crystal	symmetry	system	measured	theory	result
BN	Fmm2	ultrathin sheet, 4 monolayers	BN (hexagonal (layered), P63/mmc): smallest direct gap = 6.42 eV (film, 300 K, photocurrent excitation spectroscopy)	DFT-PBE	calculated direct gap E_g,dir 4.079 eV
MnFe6	C2/m	(100) surface, 4.4 Å film	-	DFT-PBE	density of states within about 0.2 eV of the Fermi energy 1.302 states/eV per atom; spin polarization near the Fermi level -20.70 %; largest on-site spin moment 2.690 Bohr magnetons